First-principles data

r2SCAN+D3(BJ) predicts that SbF$_{5}$ in P6$_{3}$/mmc has an average nearest-neighbor distance of 1.859 Å and a mean distance between the antimony site and the 5 closest atoms of 1.862 Å.
MACE-MPA-0 (machine-learned potential) predicts that Ba$_{2}$TaZrO$_{6}$ in P4/mmm has a c$_{44}$ of 64.86 GPa, a ν$_{VRH}$ of 0.283, a longitudinal wave speed c$_{L}$ in a polycrystal of 5.944 km/s, an isotropic aggregate V$_{S}$ of 3.270 km/s and an elastic-constant Debye temperature T$_{D}$ of 442.2 K.
PBE+U gives Ca$_{4}$ScV$_{2}$O$_{9}$ in Fmm2 an average volume per atom of 12.8 Å³/atom.
PBEsol gives MgCd$_{3}$Zn$_{2}$Te$_{6}$ in P3m1 (-1% biaxial strain in the (0001) plane) an average volume per atom of 31.6 Å³/atom.
r2SCAN predicts that YSc2InN4 in P2/m (+3.6% biaxial strain in the (001) plane) has a calculated direct band gap of 1.104 eV.
LDA gives HfWO5 in I4mm an average volume per atom of 18.7 Å³/atom.
vdW-DF-C09 predicts that PbZrBr$_{6}$ in P312 has an average volume per atom of 32.9 Å³/atom.
WC predicts that CaAl$_{2}$Si$_{2}$ in P-3m1 has an E$_{form}$ of -0.32 eV atom⁻¹.
PET-OMat-S+D3(BJ) (machine-learned potential) gives Janus SnSSe in P3m1 a wavenumber of the lowest-lying optical phonon at the Brillouin zone centre (negative if imaginary) of 141.1 1/cm.
PBEsol gives GaAlO$_{3}$ in Pmn2$_{1}$ (-1% biaxial strain in the (001) plane) a lattice parameter along the a axis of 3.030 Å, a unit-cell parameter b of 4.642 Å, a unit-cell edge length c of 9.867 Å, a density of 3.463 g/cm3, an average nearest-neighbor distance of 1.741 Å and a shortest bond length from Al to its first coordination sphere of 1.682 Å.
PBEsol predicts that In2AlN2As in Imm2 has a density of 5.825 g/cm3, an average nearest-neighbor distance of 2.073 Å, a lattice parameter along the a axis of 3.670 Å, a unit-cell parameter b of 10.57 Å, a unit-cell edge length c of 5.283 Å and a mean distance between the aluminum site and the 2 closest atoms of 1.889 Å.
PBEsol gives NaCuMgTe2 in P-4m2 a c$_{44}$ of -0.28 GPa.
mBJ gives Cd2HfPbO6 in I4/m an electron band mass of 0.31 mₑ.
PBE gives Sr$_{2}$BN$_{2}$Cl in R-3m (remark: without LO-TO splitting) a highest Γ-point phonon frequency of 1742 1/cm.
PBE predicts that Sr$_{2}$Co$_{2}$O$_{5}$ in P4/mmm has a near-Fermi-level density of states (DOS, window half-width ≈ 0.2 eV) of 0.645 states/eV per atom, a spin polarization near E$_{F}$ of -87.54 % and a largest atomic spin magnetic moment of 2.135 μB. Measurements on SrCoO2.5 (Ima2) find an ordered moment of 3.12 μB (for Co, give or take 0.13, the larger of two, on the octahedral site, at 10 K, by neutron diffraction, on a powder).
PET-OMAD-S (machine-learned potential) gives ordered HgS$_{0.5}$Se$_{0.5}$ in P-4m2 an E$_{form}$ of -0.19 eV atom⁻¹.